First-principles data

Formula; Space group; Case; Theory; Remark; Result; experiment
tetragonal Sn₂Si₃Ge₅; I4̄m2; -; LAK; -; hole conductivity effective mass (directional harmonic mean) 0.097 m_e; -
tetragonal Eu₇Co₄InGa₁₂; P4/m; -; PBE+U; -; V/N 22.0 Å³/atom; -
hexagonal cadmium(II) sulfide; P6₃mc; using the CdSe cell parameters; HSEsol; -; calculated band gap E_g 1.64 eV; unstrained CdS (greenockite, P63mc): band gap = 2.4 eV
half-Heusler yttrium platinum antimonide; -; -; GW (G0W0@LDA); -; calculated direct band gap 0.698 eV; band gap = 0.16 eV (high-temperature resistivity)
B2 CoGa; -; -; DFT (PBEsol); -; "average DOS within approximately ±0.2 eV of the Fermi level 0.639 states/eV per atom; average v_F 2.487 10⁵ m/s"; -
tetragonal CoRh₄Al₅; P4/m; at p = 20 GPa; DFT (PBE); -; average DOS within approximately ±0.2 eV of the Fermi level 0.254 states/eV per atom; -
triclinic In₂Ga₃AsN₄; P1; ε_[001] = +0.8%, uniaxial; PET-MAD-S 1.6 (machine-learned potential); -; "E_strained − E_unstrained 0.510 meV per atom; stress along the uniaxial loading direction (positive for tension) 1.425 GPa"; -
trigonal Be₃Zn₃SSe₅; P3m1; -; PET-OMAD-S (machine-learned potential); without LO-TO splitting; highest phonon wavenumber at q = 0 (without LO–TO splitting) 541 cm⁻¹; -